| crystal | case | theory | remark | result | experimental value |
|---|---|---|---|---|---|
| ReO3-type tungstic oxide | -3% uniaxial strain along [111] | PBE0@PBE | - | theoretical direct band gap 3.660 eV | unstrained WO3 (P21/c): smallest direct gap = 3.5 eV (direct optical gap, photoelectrochemical) |
| rhombohedral lanthanum orthoferrite | - | DFT (r2SCAN) | doubtful | cell volume per atom 12 Å3/atom | LaFeO3 (Pnma): volume = 12.14 Å³/atom (275 K, diffraction) |